First-principles data

Formula & Symmetry & Case & Functional & Remark & Result & experimental value \\
\hline
Co2ReGa & Fm-3m & - & PBEsol & - & Fermi-surface average of v_F 1.726 10⁵ m/s; spin polarization around the Fermi energy -3.59 %; C11 243.8 GPa; C12 241.4 GPa; C44 135.9 GPa; highest spin magnetic moment among all atomic sites 1.296 μ_B & - \\
trigonal WSeTe & P-3m1 & under biaxial strain of +2% in the (0001) plane, other dimensions fixed & rev-vdW-DF2 & without LO-TO splitting & highest Γ-point phonon frequency 269 1/cm & - \\
orthorhombic CSi2O6 & C222 & - & PBE & - & enthalpy of formation -2.08 eV/atom & - \\
monoclinic SiO2 & C2/c & (010) plane strained biaxially by -0.8% & AM05 & doubtful & direction-averaged hole mass m_h (harmonic mean) 2.232 mₑ & - \\
rhombohedral Ba2PCl & R-3m & +3% axial strain in the [1-100] direction & PET-OMat-S (machine-learned potential) & - & strain energy E_s 4.361 meV/atom; uniaxial normal stress (compression negative) 1.314 GPa & - \\
orthorhombic AlB2N3 & Cmc21 & - & revPBE & - & calculated E_g (direct) 4.675 eV & - \\
rhombohedral HfZr3O8 & R-3m & - & PBEsol & - & unit cell dimension a 3.575 Å; c-axis lattice parameter 35.03 Å; theoretical density 7.455 g/cc; mean nearest-neighbor separation 2.184 Å & - \\
hexagonal GaTe & P63/mmc & - & HSE06 & - & calculated VBM–CBM gap 0.72 eV & GaTe (P63/mmc): smallest direct gap = 1.45 eV (film, optical transmission) \\
monoclinic GaAlSe3 & C2/m & - & MACE-MPA-0+D3(BJ) (machine-learned potential) & - & compression modulus 62 GPa & - \\
trigonal Co4Cu3 & P3m1 & - & PBE & - & calculated VBM–CBM gap 0.00 eV & - \\
cubic Li3Cd & Fm-3m & - & PW91 & - & mean atomic volume 18.4 Å3/atom & - \\
W7Co & Cmmm & - & PBEsol & - & mean atomic volume 15.2 Å3/atom & - \\
tetragonal TaMoC2 & P4/mmm & - & PET-MAD-S 1.6 (machine-learned potential) & without LO-TO splitting & highest Γ-point phonon frequency 526 1/cm & - \\
tungstenite (WS2) & P63/mmc & -0.75% axial strain in the [11-20] direction & rVV10 & - & direction-averaged hole mass m_h (harmonic mean) 0.689 mₑ; strain energy E_s 0.735 meV/atom; uniaxial normal stress (compression negative) -1.640 GPa & WS2 (single layer, P63/mmc): hole mass = 0.4 m_e (monolayer, film, 110 K, ARPES) \\
Cu2CdSnO4 & P4mm & - & PBE & - & calculated VBM–CBM gap 0.00 eV & - \\
trigonal CrB2O4F & P32 & - & PBE+U & - & highest spin magnetic moment among all atomic sites 3.000 μ_B & - \\